Calculated properties

With PBE0@PBE, we obtain for InB₃N₃P in Pmm2, orthorhombic (remark: doubtful: the step to a band edge, which was taken from another method's bands, may not hold here) a calculated band gap of 2.15 eV. Calculations on In₂B₂P₃As in Pm, monoclinic with DFT-PBE yield a density of states within about 0.2 eV of the Fermi level of 0.177 states/eV per atom. With DFT (LDA), we obtain for VCr₃Si₄ in R3, rhombohedral ((0001) in-plane biaxial strain of +0.8%) a volume of 11.9 Å³/atom. Calculations on ZrRuSi in P-62m (-1% biaxial strain in the (0001) plane) with DFT-PBE yield a strain normal to the (0001) plane of 1.042 %. Calculations on TiSn3S4Se4 in C2/m (+3% biaxial strain in the (010) plane) with DFT-r2SCAN yield a calculated band gap of 0.00 eV. Calculations on rutile GeO₂ in P4₂/mnm, tetragonal with MS2 yield a calculated smallest direct gap of 1.926 eV. Experiment gives it a band gap of 4.68 eV (rutile). With DFT-r2SCAN, we obtain for ZrSi₃O₈ in P-4m2, tetragonal a density of 2.118 g/cm³, a mean distance to the nearest neighbour of 1.638 Å, a lattice constant a of 5.455 Å, a lattice constant c of 7.994 Å and a mean distance from the Zr site to its 4 nearest neighbours of 1.932 Å. Calculations on TiMoCN in R3m, rhombohedral with MACE-MPA-0 (machine-learned potential) yield a shear modulus (Hill average) of 102.1 GPa, a Young's modulus (Hill average) of 270.0 GPa, an elastic constant C11 of 425.6 GPa, an elastic constant C12 of 226.2 GPa, an elastic constant C13 of 161.1 GPa and an elastic constant C33 of 356.0 GPa. Calculations on Hf₂ZrTiO₈ in Cm, monoclinic with PET-OMAD-S (machine-learned potential) yield a volume of 10.3 Å³/atom. Calculations on CdZnSSe in P3m1, trigonal ((11-20) in-plane biaxial strain of +1.5%) with DFT-r2SCAN yield a volume of 24.4 Å³/atom. Calculations on CsCl-type LiHg in Pm-3m with DFT-PBEsol yield a density of 9.771 g/cm³ and a lattice constant a of 3.279 Å. Measurements on it find a = 3.29 Å (CsCl type, 298 K). Calculations on NaBrF in I4/mmm with PET-MAD-S 1.6+D3(BJ) (machine-learned potential) (remark: without LO-TO splitting) yield a highest zone-center phonon of 363 cm-1. Calculations on FePO3 in R3m with PET-OMat-S (machine-learned potential) yield a shear modulus (Hill average) of 18.75 GPa, a Young's modulus (Hill average) of 52.28 GPa, an elastic constant C11 of 173.1 GPa, an elastic constant C12 of 105.9 GPa, an elastic constant C13 of 44.84 GPa and an elastic constant C33 of 85.29 GPa. With LDA (VWN), we obtain for HfZr₂S₃Se₃ in P3m1, trigonal a hole mass (harmonic mean over directions) of 0.275 m_e. With DFT-PBE, we obtain for Mg3ZnO4 in R-3m a calculated smallest direct gap of 3.110 eV. Calculations on WCrS₂Se₂ in P3m1, trigonal (under +1.12% shear between [11-20] and [0001]) with DFT (LDA) (remark: doubtful: the gap is so narrow that the bands may be crossed or inverted) yield a calculated smallest direct gap of 0.514 eV. With PET-OMat-S (machine-learned potential), we obtain for Zn₂HgTe₃ in I-4m2, tetragonal an elastic constant C44 of 26.00 GPa, a Poisson's ratio (Hill average) of 0.296, a longitudinal speed of sound in a polycrystal of 3.195 km/s, a transverse speed of sound in a polycrystal of 1.719 km/s and an elastic Debye temperature of 180.2 K. Calculations on GeBi₂Se₂Te₂ in Pmm2, orthorhombic with optB88-vdW (remark: doubtful: the gap is so narrow that the bands may be crossed or inverted) yield a calculated smallest direct gap of 0.088 eV. Calculations on Li₃Au in Fm-3m, cubic with DFT-PBEsol (remark: doubtful) yield a volume of 15.3 Å³/atom. In experiments on Li3Au (Fm-3m), the volume is 15.64 Å³/atom (diffraction). With PBE+D3(BJ), we obtain for Ti₂CS₂ in I4/mmm, tetragonal (at 4 GPa) (remark: doubtful) a density of states within about 0.2 eV of the Fermi level of 0.279 states/eV per atom. Calculations on a two-dimensional (2D) nanosheet of ordered GaTe₀.₅Se₀.₅ (isotropic in-plane strain of +1%) with DFT-HSE06 (remark: doubtful) yield an ionization potential of 6.01 eV. Calculations on rock-salt YBi in Fm-3m, cubic with CHGNet 0.3.0 (machine-learned potential) yield a shear modulus (Hill average) of 12.79 GPa, a Young's modulus (Hill average) of 35.16 GPa, an elastic constant C11 of 67.80 GPa, an elastic constant C12 of 36.40 GPa, an elastic constant C44 of 11.14 GPa and a Poisson's ratio (Hill average) of 0.375. With DFT-PBE, we obtain for TiRhAl₂ in I4/mmm, tetragonal a volume of 14.8 Å³/atom. Calculations on CsKS in F-43m, cubic with r2SCAN+D4 (remark: without LO-TO splitting) yield a highest zone-center phonon of 148 cm-1. Calculations on Fe₃Ni₃C₂ in C2, monoclinic with DFT-PBEsol yield a magnetic moment of 0.78 μB/atom. With DFT-PBE, we obtain for La₂ScGaO₆ in Fm-3m, cubic (remark: doubtful: it includes the strain energy of another functional's geometry) a formation energy of -2.94 eV/atom. Calculations on InTaO4 in P-4m2 with MACE-MPA-0 (machine-learned potential) yield a volume of 11.6 Å³/atom. Experiment gives InTaO4 (P2/c) a volume of 11.98 Å³/atom (diffraction). Calculations on In₄P₂AsSb in Pm, monoclinic (+0.75% axial strain in the [001] direction) with DFT-PBEsol yield a volume of 28.4 Å³/atom. With DFT-PBE, we obtain for AuAlTe2 in P3m1 (-3.6% biaxial strain in the (0001) plane) a calculated band gap of 0.00 eV. With DFT-HSE06, we obtain for SrZrO₃ in Pm-3m, cubic (in the SrRuO₃ lattice) a calculated band gap of 5.18 eV. Calculations on In₄Te₂SeS in Pm, monoclinic with DFT (LDA) (remark: doubtful: the gap is so narrow that the bands may be inverted) yield a hole mass (harmonic mean over directions) of 0.084 m_e. With MACE-MPA-0 (machine-learned potential), we obtain for Ga₂AlP₂As in P3m1, trigonal a shear modulus (Hill average) of 40.21 GPa, a Young's modulus (Hill average) of 103.7 GPa, an elastic constant C11 of 143.4 GPa, an elastic constant C12 of 57.44 GPa, an elastic constant C13 of 45.66 GPa and an elastic constant C33 of 154.5 GPa.